DFT results

Formula  Symmetry  System  Method  Remark  Result  measured
Ge5 Te6  No. 12  point defect In_Ge (site 2 of 3), 1 in every 15 substituted  PET-OMat-S (machine-learned potential)  doubtful: it includes the strain energy of another functional's geometry  substitution energy E_sub -0.51 eV  -
tin(II) iodide  No. 12  sheet, layer number N = 1  HSE06  -  E_vac − E_VBM 6.30 eV  SnI2 (C2/m): ionisation energy = 5.64 eV (film, UPS)
Cd1 Hg1 S5 Zn3  No. 6  -  PBEsol  -  crystal density 5.175 g/cc; mean nearest-neighbour distance 2.359 Å; cell parameter a 6.763 Å; unit-cell edge length b 3.915 Å; c lattice constant 16.39 Å; angle between the a and c axes of the conventional cell 97.94 °  -
Ca1 Pb2 Sr1 Te4  No. 10  point defect Sn_Pb (site 1 of 2), 1 in every 8 substituted  HSE06  -  cell parameter a 7.997 Å; unit-cell edge length b 4.616 Å; c lattice constant 8.032 Å; average bond length at the dopant site (6 nearest neighbors) 3.266 Å; lattice volume change on a per-atom basis -0.330 %  -
C2 Hf1 Sc3 Sn2  No. 156  (112̄0) face, 6.7 Å thick film  HISS  -  work function Φ 2.94 eV  -
Nb1 O5 V1  No. 31  -  HSE06+D3  -  average distance d_avg from Nb to the 5 nearest atoms 1.941 Å  -
Br6 Li2 Ru1  No. 162  sheet, layer count 2  HSE06+D3(BJ)  -  maximum local spin moment 1.623 μB  -
AgInS2  Pna21  (100) surface, 7.0 Å film  r2SCAN  -  E_vac − E_VBM 6.11 eV  -